According to DFT-PBEsol, K2BaSnO4 in C2/m, monoclinic (+2.4% biaxial strain parallel to (100)) has a unit-cell parameter a of 12.25 angstrom, a b-axis length of 3.529 angstrom, a cell length c of 6.638 angstrom, a mass per unit volume of 4.651 g cm⁻³, a mean nearest-neighbour (NN) spacing of 2.318 angstrom and a shortest Sn–X distance (X in the first shell) of 2.058 angstrom. According to DFT-PBEsol, A15 Nb3Ge in Pm-3n, cubic has an E_form of -0.3 eV/atom. According to DFT-PBE, Ru2AsSi in Fm-3m (remark: without LO-TO splitting) has a highest optical phonon frequency at Γ of 256 cm-1. According to DFT-PBE, CdMnS2 in Cm, monoclinic (+2.4% [100] uniaxial strain, lateral dimensions fixed) has a calculated energy gap of 1.2 eV. Experimentally, unstrained Mn0.5Cd0.5S (alloy) has an optical gap of 2.24 eV (powder, direct-gap plot, (αhν)^2, diffuse reflectance Tauc plot). At the MEAM (force field) level, MnFeNi6 in P4/mmm, tetragonal (uniaxial strain ∥ [001]: +2%) shows an elastic strain energy of 1.956 meV per atom and an axial stress under uniaxial loading (tensile positive) of 2.789 GPa. According to MACE-MPA-0 (machine-learned potential), MoCrSi2 in P2_1, monoclinic (-0.8% biaxial strain parallel to (001)) has a mean atomic volume of 14 Å³ per atom. At the DFT-PBEsol level, ordered Ga0.5Al0.5N in P3m1, trigonal (+2% biaxial strain parallel to (11-20), zero out-of-plane strain) (remark: without LO-TO splitting) shows a highest optical phonon frequency at Γ of 662 cm-1. According to DFT-PBE, TiNbSi2 in Immm, orthorhombic (-0.5% biaxial strain parallel to (001)) has an average DOS within approximately ±0.2 eV of the Fermi level of 0.482 states/eV per atom, a mean Fermi velocity ⟨vF⟩ of 5.451 10⁵ m/s, an elastic strain energy of 0.445 meV per atom and an average in-plane stress (tensile positive) of -0.877 GPa. According to DFT-PBE, ordered Mg0.5Zn0.5Se in P3m1, trigonal (P3m1 configuration, 38% heteroatomic pairs) has a calculated energy gap of 1.5 eV. According to GW (G₀W₀@PBE), alpha-CaF2 (-1% biaxial strain parallel to (001)) has a calculated minimum direct band gap of 10.95 eV. Measurements on unstrained CaF2 (Fm-3m) find a smallest direct gap of 12.1 eV (far-UV reflectance). According to DFT-PBEsol, CSi3 in C2/m, monoclinic has a mean atomic volume of 15 Å³ per atom. At the DFT-PBEsol level, BeSeO4 in I-4, tetragonal shows a frequency of the lowest Γ-point optical mode (negative values denote imaginary frequencies) of 167.2 cm-1, a one-third of the trace of the high-frequency dielectric tensor of 2.826, a mean long-wavelength refractive index of 1.681 and an optical birefringence (extraordinary minus ordinary) of 0.030. In experiments on BeSeO4 (phase not stated), the refractive index is 1.542 (at 589 nm, only one index listed).